| compound | space group | system | functional | remark | result | experimental value |
|---|---|---|---|---|---|---|
| NbPt2SeTe5 | P3m1 | - | MACE-MPA-0 (machine-learned potential) | doubtful: it includes the strain energy of another functional's geometry | formation energy per atom -0.4 eV per atom | - |
| C2CrMo | P4/mmm | - | PBE | - | net spin moment 0.5 Bohr magnetons per atom | - |
| InGa3Al2N6 | P3m1 | - | PET-MAD-S 1.6 (machine-learned potential) | - | lowest optical phonon frequency at Γ (imaginary shown as negative) 68.71 cm-1 | - |
| MoO6W | - | isolated sheet, uniaxially strained by +0.5% along a shortest lattice vector | HSE06 | doubtful | E_vac − E_VBM 9.2 eV | - |
| strontium titanate | P4/mbm | (110) biaxial strain, ε∥ = +1.6%, ε⊥ = 0 | rigid-ion Morse (force field) | - | strain-induced change in total energy 6.886 meV/atom; mean in-plane stress σ∥ (positive = tensile) 5.487 GPa | - |
| GeSi3Sn2 | I-4m2 | - | PBEsol | without LO-TO splitting | highest-frequency Γ mode without LO–TO splitting 367 cm-1 | - |
| AlGa2InO6 | Cm | biaxial ε∥ = +1.6%, (001) plane | HSE06@PBE | - | computed Eg (direct) 3.900 eV | - |
| GaMnPt | P63/mmc | biaxial ε∥ = -1.6%, (0001) plane | LDA | - | density of states within about 0.2 eV of the Fermi energy 0.532 states/eV per atom; spin polarization ratio near the Fermi energy -36.95 %; largest on-site spin moment 2.927 Bohr magnetons; strain-induced change in total energy 9.701 meV/atom; mean in-plane stress σ∥ (positive = tensile) -7.255 GPa | - |
| HgSeTeZn | R3m | - | Stillinger-Weber (force field) | - | average volume per atom 28 A^3/atom | - |
| pyrochlore lutetium titanate | - | - | PBEsol | without LO-TO splitting | highest-frequency Γ mode without LO–TO splitting 787 cm-1 | - |
| BrI2PbRb | Pmmm | - | SCAN | - | reciprocal of the direction-averaged inverse hole effective mass 0.354 mₑ | - |
| FeHfO6Sr2 | Fm-3m | spin-polarized, FM | r²SCAN | - | average volume per atom 12 A^3/atom | - |
| Ba2LiScO4 | P4/mmm | +1% biaxial strain in the (001) plane | RPBE | - | computed Eg (direct) 2.117 eV | - |
| CuNi | Pmmn | biaxial ε∥ = -0.75%, (001) plane | PBEsol | - | net spin moment 0.1 Bohr magnetons per atom | - |
| STeZn2 | R3m | biaxial ε∥ = -1.6%, (0001) plane | Stillinger-Weber (force field) | - | strain-induced change in total energy 8.554 meV/atom; mean in-plane stress σ∥ (positive = tensile) -3.667 GPa | - |
| CdZn5O6 | P3m1 | - | PBEsol | - | average volume per atom 12 A^3/atom | - |
| cadmium metastannate | C2/m | under uniaxial strain of -2.4% in the [010] direction | r²SCAN | - | longest center-to-vertex distance in the Sn coordination polyhedron 2.214 Å; mean transverse strain ε_trans 0.758 % | - |
| PtSnTe4 | P2/m | - | LAK | - | density of states within about 0.2 eV of the Fermi energy 0.308 states/eV per atom | - |
| Cd6Se7Sn | I4/mmm | - | r²SCAN+SOC | doubtful: it includes the strain energy of another functional's geometry | formation energy per atom -0.6 eV per atom | - |
| CaHfLa2O6 | P21/c | - | LDA | - | reciprocal of the direction-averaged inverse hole effective mass 2.694 mₑ | - |
| O25P6Si5 | R-3 | biaxial ε∥ = +1.2%, (0001) plane | PBE | - | average volume per atom 13 A^3/atom | - |
| Mo2SeTe3 | P3m1 | under uniaxial strain of +0.5% in the [11-20] direction | rev-vdW-DF2 | - | computed E_gap 0.6 eV | - |
| AlGa5N6 | P3m1 | biaxial ε∥ = +1.2%, (0001) plane | PBE | - | average volume per atom 12 A^3/atom | - |
| ScYAl2O6 | P4/mmm | - | TPSS | - | computed Eg (direct) 2.770 eV | - |
| rhombohedral aluminum carbide | - | under uniaxial strain of -2% in the [0001] direction | PBEsol | - | average volume per atom 11 A^3/atom | unstrained Al4C3 (R-3m): volume 11.42 Å³/atom (diffraction) |
| Al4S3Se | P3m1 | - | PET-OMAD-S+D3(BJ) (machine-learned potential) | without LO-TO splitting | highest-frequency Γ mode without LO–TO splitting 492 cm-1 | - |
| B3InN4 | Pmm2 | - | PBE+D3(BJ) | - | mass density 3.777 g/cm^3; nearest-neighbor distance averaged over all atoms 1.491 Å; unit cell dimension a 2.654 Å; b-axis lattice constant 6.089 Å; c 5.530 Å; average nearest-neighbor distance at the 3-coordinate In site 1.987 Å | - |
| Al6Ni2PtRh3 | P4mm | biaxial ε∥ = -2.25%, (001) plane | r²SCAN+rVV10 | - | computed E_gap 0.0 eV | - |
| GeLi2MoO6 | R-3 | P = 8 GPa | PET-OMAD-S (machine-learned potential) | - | average volume per atom 9 A^3/atom | - |
| TaIrNi | Pnma | - | PBEsol | - | formation energy per atom -0.3 eV per atom | - |
| Li7O6Zr | R3 | - | PBEsol | - | density of states within about 0.4 eV of the Fermi energy 0.397 states/eV per atom | - |
| Au3In2Pd2Si3 | P2/m | - | PBEsol | - | density of states within about 0.2 eV of the Fermi energy 0.295 states/eV per atom | - |